Computed values

According to HSE06, CsKCoO$_3$ (P2$_1$/m) has a mean atomic volume of 20.4 A^3/atom. According to r2SCAN, RbTaF6 (R-3) has a mean atomic volume of 16.2 A^3/atom. At the HSE06 level, PrLuO$_3$ (Cmcm) (remark: 4f levels left out) shows a calculated band-gap energy of 3.44 eV. At the r2SCAN level, HgThF$_6$ (P2$_1$/m) shows a mean atomic volume of 13.5 A^3/atom. At the r2SCAN level, CsSn (C2/c) shows a mean atomic volume of 49.4 A^3/atom. Experimentally, CsSn (I41/acd) has a volume of 45.51 Å³/atom (295 K, diffraction). According to HSE06, BaAu$_2$S$_2$ (I4$_1$/amd) has a calculated band-gap energy of 2.46 eV. As measured, it has a band gap of 2.49 eV. According to r2SCAN, CeTa$_3$O$_9$ (Pmmm) has a mass density of 7.53 g cm⁻³, a decomposition energy (negative if stable) of 9 meV atom⁻¹ and a cohesive energy of 7.39 eV/atom. At the DD-r²SCANH with spin-orbit coupling level, CsPO3 (P21) shows a calculated band-gap energy of 9.44 eV.